First-principles data

At the DFT-HSE06 level, pyrite platinum diphosphide shows a calculated direct gap Eg,dir of 2.099 eV.
According to M08-SO, molybdic oxide-II (+1.5% uniaxial strain along [100]) has a calculated direct gap Eg,dir of 7.643 eV. Measurements on MoO3 (orthorhombic alpha-MoO3, Pnma) find a smallest direct gap of 3.2 eV (nanostructure, diffuse reflectance spectroscopy).
According to DFT-HSE06, MgHg₅Te₆ (#156) has a calculated direct gap Eg,dir of 0.247 eV.
According to HSE12, lithium selenogallate (#122) has a calculated direct gap Eg,dir of 3.507 eV. As measured, it has a band gap of 3.4 eV (powder, optical band gap).
According to HSE06+D3, silicon diselenide (#164) (+2.25% biaxial strain in the (0001) plane, other dimensions held) has a calculated direct gap Eg,dir of 1.864 eV, a hole effective mass mh* harmonically averaged over directions of 0.383 m0, a strain energy of 13.16 meV/atom and an average in-plane stress (tensile positive) of 4.170 GPa.
At the TPSSh level, Cd₂Hg₂ZnSe₃S₂ (#8) (+2% biaxial strain in the (100) plane) shows a calculated direct gap Eg,dir of 0.805 eV.
At the DFT-HSE06 level, Ba₂MgF₆ (#139) shows a calculated direct gap Eg,dir of 9.114 eV.
At the DFT-HSE06 level, BaCu₂O₂ (#141) (+3% uniaxial strain along [001]) shows a calculated direct gap Eg,dir of 2.999 eV, a strain energy of 4.052 meV/atom and a uniaxial stress (+ tensile, − compressive) of 2.133 GPa.
At the r2SCAN+rVV10 level, C₅Cl₃MnO₅Sn (#14) shows a calculated direct gap Eg,dir of 3.880 eV.
At the DFT-PBEsol level, SrCaOsH₆ (#216) shows a calculated direct gap Eg,dir of 2.507 eV.
According to HSE06@PBE, lithium metasilicate (#36) has a calculated direct gap Eg,dir of 7.409 eV.
At the B1WC level, C₈H₇ClO₂Ru (#2) (+1% biaxial strain in the (001) plane) shows a calculated direct gap Eg,dir of 3.985 eV.
According to DFT-HSE06, BaMgAg2V2O8 (P-3) (+1.6% uniaxial strain along [0001]) has a calculated direct gap Eg,dir of 4.636 eV.
At the GLLB-SC level, Cd5BeS3Te3 (Cm) shows a calculated direct gap Eg,dir of 1.592 eV.
At the LC-ωPBE level, Pb₅SnTe₆ (#12) shows a calculated direct gap Eg,dir of 4.620 eV.
At the GW (G0W0@r2SCAN) level, trirutile lithium hexafluorotitanate (+2.4% biaxial strain in the (100) plane) (remark: doubtful: the cell may not be fully relaxed) shows a calculated direct gap Eg,dir of 8.803 eV.
According to GW (G0W0@PBE), magnesium silicide (#225) (+2.4% uniaxial strain along [111], other dimensions held) has a calculated direct gap Eg,dir of 2.139 eV. As measured, unstrained Mg2Si (Fm-3m) has a smallest direct gap of 2.17 eV.
At the r2SCANh level, P₈Se₁₁O (#1) shows a calculated direct gap Eg,dir of 2.648 eV.
According to DFT-HSE06, andalusite (Al₂SiO₅) has a calculated direct gap Eg,dir of 6.831 eV. When it is measured, the band gap is 9.2 eV (andalusite, 300 K, normal-incidence specular reflectance).
At the evGW0@r2SCAN level, Ag2ZnSiSSe3 (Cm) shows a calculated direct gap Eg,dir of 1.922 eV.
According to DFT (LDA), tantalum pentaiodide (#2) (at 6 GPa) has a calculated direct gap Eg,dir of 0.503 eV.
At the GW (G0W0@r2SCAN) level, Sr₃ZnS₄ (#123) shows a calculated direct gap Eg,dir of 2.902 eV.
According to DFT (LDA), Y₂ZnSnO₆ (#12) has a calculated direct gap Eg,dir of 2.828 eV.
At the DFT-r2SCAN level, rock-salt zinc(II) oxide (-0.75% uniaxial strain along [001]) shows a calculated direct gap Eg,dir of 3.005 eV. Measurements on unstrained ZnO (P63mc) find a band gap of 3.37 eV (powder, 10 K, photoluminescence).
According to PBEsol+D3(BJ), C₁₄H₁₆Sb₂S₆ (#2) (at 4 GPa) has a calculated direct gap Eg,dir of 0.548 eV.
According to SCAN0, Tl₂BiSbO₈ (#71) has a calculated direct gap Eg,dir of 1.056 eV.
At the GW (G0W0@r2SCAN) level, selenium (#20) (-2% uniaxial strain along [010]) shows a calculated direct gap Eg,dir of 2.141 eV. Experiment gives unstrained Se (P3221) a smallest direct gap of 1.95 eV (at an unstated temperature).
At the DFT (LDA) level, Sr₂RhH₅ (#107) shows a calculated direct gap Eg,dir of 0.746 eV.
According to DFT-r2SCAN, CsAlSe₂O₈ (#164) (at 8 GPa) has a calculated direct gap Eg,dir of 4.153 eV.
At the DFT-HSE06 level, Ca₂CdO₃ (#164) (on the lattice of Ca2MgO3) shows a calculated direct gap Eg,dir of 4.770 eV and a hole effective mass mh* harmonically averaged over directions of 0.758 m0.
According to vdW-DF, AlGa₄NP₄ (#1) (-2.4% biaxial strain in the (001) plane, other dimensions held) has a calculated direct gap Eg,dir of 2.019 eV.
According to DFT-PBEsol, Al₂BP₂As (#119) has a calculated direct gap Eg,dir of 0.682 eV.